Computed values

## Ba2O6TiZr (Amm2), +3.38% shear, axes [010] and [100]
HSE06 results
theoretical smallest direct gap: 4.533 eV

## 3C-carborundum, under uniaxial strain of +1% in the [110] direction
GW (G0W0 from PBE) results
theoretical smallest direct gap: 5.530 eV
observed: unstrained SiC (cubic, F-43m): smallest direct gap = 6.0 eV (300 K)

## AsBaCaLuO6 (F-43m)
PBE results
theoretical smallest direct gap: 3.070 eV

## cadmium(II) chloride, sheet, εyy = +3%, other strain components zero, y in-plane and ⊥ shortest lattice vector
HSE06 results
theoretical smallest direct gap: 5.206 eV

## GaN2Sc (R-3m), under biaxial strain of -1% in the (0001) plane
LDA results
theoretical smallest direct gap: 2.800 eV

## tetragonal barium titanium oxide
GW (G0W0 from LDA) results
theoretical smallest direct gap: 3.819 eV
observed: smallest direct gap = 3.05 eV (tetragonal, single crystal, 298 K, from k^2 extrapolation, optical absorption edge)

## PbSi4C5 (R3m)
PBE results
theoretical smallest direct gap: 0.984 eV

## CGe3Si3Sn (Cm), (001)-plane biaxial strain: +3%, cell clamped out of plane
B3PW91 results
theoretical smallest direct gap: 0.934 eV

## brannerite-type zinc metavanadate
B3LYP results
theoretical smallest direct gap: 3.993 eV
observed: smallest direct gap = 2.6 eV (powder, diffuse reflectance)

## MgO6PtSr3 (R-3c), under uniaxial strain of -2.4% in the [1-100] direction
HSE06@PBE results
theoretical smallest direct gap: 4.277 eV

## SnSc2Te4 (R-3m)
HSE06 results
theoretical smallest direct gap: 1.343 eV

## AlAs2B, sheet
PBE results
theoretical smallest direct gap: 1.555 eV